First-principles data

When tetragonal Li$_{2}$PdH$_{2}$ (space group No. 139) is calculated with HSE06, the calculated E$_{g}$ is 0.0 eV.
When WS2 (space group P-6m2) is calculated with GW (G0W0@r²SCAN), the calculated E$_{g}$ is 2.0 eV. Experiment gives WS2 (P-6m2) an optical gap of 2.0 eV (film, 1 layer, photoluminescence).
When orthorhombic Ce$_{2}$NiPuS$_{5}$ (space group No. 36) is calculated with HSE06, the calculated E$_{g}$ is 0.2 eV.
When monoclinic Ca$_{3}$Pu$_{2}$MoN$_{6}$ (space group No. 12) is calculated with HSE06, the calculated E$_{g}$ is 0.8 eV.
We ran r²SCAN on K2Cu3US5 (space group #63) and found that its calculated E$_{g}$ is 0.0 eV.
We ran r²SCAN on CoRh3 (space group Imm2) and found that its calculated E$_{g}$ is 0.0 eV.
When orthorhombic PbSn$_{3}$Te$_{4}$ (space group No. 65) is calculated with GW (G0W0@HSE06), the calculated E$_{g}$ is 0.3 eV.
We ran r²SCAN+rVV10 on monoclinic La$_{2}$ScSb$_{3}$ (space group No. 12) and found that its calculated E$_{g}$ is 0.0 eV.
We ran r²SCAN+rVV10 on C8H12N12 (space group P21/c) and found that its calculated E$_{g}$ is 2.2 eV.
We ran r²SCAN on orthorhombic Y$_{3}$Si$_{2}$O$_{8}$Cl (space group No. 62) and found that its calculated E$_{g}$ is 5.2 eV.
When orthorhombic KBa$_{2}$PaO$_{5}$ (space group No. 71) is calculated with HSE06, the calculated E$_{g}$ is 4.3 eV.
We ran HSE06 on NaHSO4 (space group P21/c) and found that its calculated E$_{g}$ is 7.7 eV.
We ran r²SCAN on trigonal SmYO$_{2}$S (space group No. 156) (remark: 4f levels left out) and found that its calculated E$_{g}$ is 3.3 eV.
When triclinic EuGeS$_{3}$ (space group No. 2) is calculated with HSE06, the calculated E$_{g}$ is 1.8 eV.
When monoclinic C$_{4}$H$_{10}$Cl$_{2}$CuN$_{2}$O$_{4}$ (space group No. 15) is calculated with HSE06, the calculated E$_{g}$ is 3.8 eV.
When tetragonal MgXe$_{2}$ (space group No. 129) is calculated with r²SCAN+rVV10, the calculated E$_{g}$ is 0.0 eV.
When hexagonal NdGdH$_{2}$Cl$_{4}$ (space group No. 187) is calculated with r²SCAN+rVV10 (remark: 4f levels left out), the calculated E$_{g}$ is 3.7 eV.
When tetragonal Cs$_{5}$AgPoO$_{2}$ (space group No. 123) is calculated with HSE06, the calculated E$_{g}$ is 2.1 eV.
We ran HSE06 on rhombohedral SrZnAsI (space group No. 166) and found that its calculated E$_{g}$ is 1.2 eV.
We ran r²SCAN on HfNbO4 (space group #14) and found that its calculated E$_{g}$ is 0.0 eV.
We ran HSE06 on rhombohedral TlYBi$_{2}$O$_{6}$ (space group No. 146) and found that its calculated E$_{g}$ is 3.6 eV.
We ran HSE06 on Mn3In4Cl10 (space group I4/mmm) and found that its calculated E$_{g}$ is 4.0 eV.
When C20H20I3N4O2Re (space group P-1) is calculated with HSE06, the calculated E$_{g}$ is 2.7 eV.
We ran HSE06 on Li2Fe2Mo3O12 (space group Pbcn) and found that its calculated E$_{g}$ is 2.7 eV.
We ran HSE06 on trigonal CaMgVF$_{6}$ (space group No. 163) and found that its calculated E$_{g}$ is 3.9 eV.
When CoHf3S6 (space group R-3) is calculated with HSE06, the calculated E$_{g}$ is 0.0 eV.
We ran r²SCAN on monoclinic ScNbSi$_{2}$ (space group No. 13) and found that its calculated E$_{g}$ is 0.0 eV.
When TlEuMo2O8 (space group #60) is calculated with HSE06, the calculated E$_{g}$ is 2.5 eV.
When rhombohedral MgZn$_{3}$Sb$_{3}$ (space group No. 148) is calculated with r²SCAN, the calculated E$_{g}$ is 0.0 eV.
We ran r²SCAN+U+rVV10 on GeV2I6 (space group C2/m) and found that its calculated E$_{g}$ is 2.2 eV.
We ran HSE06 on rhombohedral ScSbO$_{3}$ (space group No. 160) and found that its calculated E$_{g}$ is 4.7 eV.
We ran HSE06 on hexagonal NpZn$_{3}$P$_{3}$ (space group No. 194) and found that its calculated E$_{g}$ is 0.0 eV.